Computed values

Formula  Symmetry  Case  Functional  Computed minimum direct band gap [eV]  experiment
corundum-type indium oxide  -  (0001) face, 9.7-Å-thick slab  HSE06 hybrid DFT  2.874  bulk In2O3 (bixbyite, Ia-3): band gap = 2.9 eV
Na4MgTe2Cl2  I4/mmm  (100) face, 8.8-Å-thick slab  DFT (PBE)  1.583  -
zinc-blende Si0.5Ge0.5  -  (110) face, H-capped slab of thickness 7.9 Å  HSE06@PBE  1.845  -
CuGaSSe  Cc  (010) face, 7.8-Å-thick slab  r2SCAN meta-GGA  1.429  bulk CuGaSSe (I-42d): band gap = 2.08 eV (experimental value quoted from Samanta)